Calculated properties

When Ag2 Ge1 Hg1 Te4 (space group I-4) is calculated with MACE-MPA-0 (machine-learned potential), the elastic tensor component C44 is 16.15 GPa, the Poisson's ratio (Voigt–Reuss–Hill average) is 0.349, the speed of sound (longitudinal, polycrystalline) is 2.789 km s⁻¹, the speed of sound (shear waves, polycrystal) is 1.344 km s⁻¹ and the ΘD (elastic) is 139.3 K.
When orthorhombic tungsten diphosphide is calculated with PBEsol, the resistivity ρ at 300 K is 36 micro-ohm cm.
When Mg1 S2 Te2 Zn3 (space group Pm) is calculated with PBEsol, the theoretical bandgap energy is 0.6 eV.
We ran r2SCAN on As3 In4 Sb1 (space group Pm-3m) and found that its volume per atom is 24 Å³ per atom.
We ran r2SCAN on Bi1 La1 O6 Sr2 (space group R-3) (in the Ca2LaBiO6 lattice) and found that its lowest ω_opt(Γ) (< 0 if imaginary) is 57.74 cm-1.
When Li2ZnBr4 (space group P-42m) is calculated with r2SCAN, the volume per atom is 27 Å³ per atom. Experimentally, Li2ZnBr4 (Pnma) has a volume of 24.79 Å³/atom (diffraction).
We ran HSE06 on As1 Cs1 Li1 Na1 (space group R3m) and found that its theoretical bandgap energy is 0.6 eV.
When Ca3 P4 Zn2 (space group C2/m) is calculated with r2SCAN (remark: without LO-TO splitting), the highest optical phonon frequency at Γ is 425 cm-1.
We ran PET-OMat-S (machine-learned potential) on Cl2 Cu1 Li4 N1 (space group Immm) (remark: without LO-TO splitting) and found that its highest optical phonon frequency at Γ is 782 cm-1.
We ran mBEEF on Ca2CdI6 (space group P-31m) (remark: doubtful) and found that its direction-averaged hole mass mh (harmonic mean) is 0.975 m_0.
We ran rMS-RPBEl on As6 Ga1 Hf4 Pb1 (space group I-42m) and found that its E_f is -0.6 eV atom⁻¹.
When Ag1 Cd1 O3 S1 V1 (space group P1) is calculated with r2SCAN, the effective mass of electrons is 1.81 m_0.